{"compound": "NaPd3H2", "space_group": "Cmmm", "method": "LDA", "bulk modulus [GPa]": 141}
{"compound": "Ta2NbC2", "space_group": "C2/c", "method": "r2SCAN", "bulk modulus [GPa]": 255}
{"compound": "ordered Hf0.25Ti0.75", "space_group": "P63/mmc", "method": "r2SCAN", "bulk modulus [GPa]": 114}
{"compound": "PbCu2Se2S", "space_group": "Cmc21", "method": "r2SCAN", "bulk modulus [GPa]": 58}
{"compound": "gold(III) phosphate", "space_group": "C2/c", "method": "r2SCAN", "bulk modulus [GPa]": 33}
{"compound": "Tl2Ge2Se5", "space_group": "C2/c", "method": "r²SCAN+rVV10", "bulk modulus [GPa]": 21}
{"compound": "PdAu3In", "space_group": "Cmcm", "method": "r2SCAN", "bulk modulus [GPa]": 141}
{"compound": "Ga2GeTe", "space_group": "I-42d", "method": "PBEsol", "bulk modulus [GPa]": 52}
{"compound": "K6Li2MnMo6O24·12H2O", "space_group": "R-3m", "method": "r²SCAN+U+rVV10", "bulk modulus [GPa]": 41}
{"compound": "half-Heusler YNiBi", "method": "PBEsol", "bulk modulus [GPa]": 91}
{"compound": "Mn3Fe3Ga2", "space_group": "P-4m2", "method": "r2SCAN", "bulk modulus [GPa]": 115}
{"compound": "α-BFO", "method": "r2SCAN", "bulk modulus [GPa]": 109, "experiment": "bulk modulus 100 GPa (powder, synchrotron XRD in a diamond anvil cell at room temperature)"}